Calculated properties

DFT (PBEsol) run on ScRuGa [P6̄2m, #189], neutral missing Sc atom, 27-atom host supercell, chemical potentials taken from the elemental phases finished: energy of formation = 3.42 eV
hybrid DFT (HSE06) run on TlOCl, S substituting for Cl in a sheet, 1 in 8 (remark: doubtful) finished: electron affinity = 6.29 eV
hybrid DFT (HSE06) run on lanthanum fluoride selenide (LaSeF) [P6₃/mmc, #194], (112̄0) face, 8.4 Å thin film finished: calculated minimum direct band gap = 3.007 eV; vs lab value: bulk LaSeF (P63/mmc): band gap 2.81 eV (powder, diffuse reflectance)
DFT (r2SCAN) run on Sc₃SbSe₂ [C2/c, #15], Se-site Te (site 1 of 2), sublattice concentration 1/12 finished: D(E) averaged from about 0.4 eV below to about 0.4 eV above EF = 0.553 states/eV per atom
hybrid DFT (HSE06) run on InB₃P₂As₂ [Amm2, #38] finished: E_form = 0.13 eV per atom
PET-MAD-S 1.6 (machine-learned potential) run on Hg₃ZnSe₂Te₂ [Pm, #6], Te-site As (next to 4 Hg), sublattice concentration 1/8 finished: energy of substitution = 0.68 eV
DFT (r2SCAN) run on K₃TaNb₂O₉ [Pm, #6], neutral missing Nb atom (site 1 of 2), 30 atoms/cell finished: average outward movement of the atoms coordinating the defect site = 0.103 Å, max. displacement of host atoms = 0.200 Å
AM05 run on ZnGa2SnN4 [I-4] finished: calculated largest energy gap near the Fermi level = 0.816 eV, calculated E_gap (HOMO-LUMO) = 0.816 eV
DFT (PBEsol) run on Au4InSn2 [Pbam] (remark: without LO-TO splitting) finished: ω_max(Γ) = 166 cm-1
r2SCAN+D3(BJ) run on ZrTe2 [Cmc21] finished: cell length a = 3.988 Å, unit-cell parameter b = 6.890 Å, lattice constant c = 13.75 Å, ρ = 6.092 g/cm^3, mean nearest-neighbor separation = 2.900 Å, average nearest-neighbor distance around Te (CN = 3) = 2.903 Å; vs lab value: ZrTe2 (P-3m1): density 6.38 g/cm³
rev-vdW-DF2 run on ditantalum nitride (Ta₂N) [P3̄1m, #162], Ta-site Sb, sublattice concentration 1/18 (remark: doubtful: it includes the strain energy of another functional's geometry) finished: energy of substitution = 4.66 eV
hybrid DFT (HSE06) run on Sr2FeNiO6 [Fm-3m], Cu substituting for Fe, 1 in 4 finished: largest single-site spin moment (m_max) = 3.368 Bohr magnetons
AM05 run on t-zirconia, Zr-site Re, sublattice concentration 1/16 finished: net μ_spin per cell = 0.998 Bohr magnetons, largest single-site spin moment (m_max) = 0.796 Bohr magnetons
TM run on Ge2Bi2Se5 [Cm], (010) surface, 5.7 Å film (remark: doubtful: it includes the strain energy of another functional's geometry) finished: E_surf = 0.16 J m-2
DFT (PBEsol) run on RuAl2 [Fddd], Fe substituting for Al, 1 in 32 (remark: doubtful: the moment doesn't fit the electron count, so bands are partly filled on this k-mesh) finished: net μ_spin per cell = 4.778 Bohr magnetons, largest single-site spin moment (m_max) = 3.062 Bohr magnetons
MACE-MPA-0 (machine-learned potential) run on V₅MoFe₄ [P4/mmm, #123] finished: bulk modulus B = 201 GPa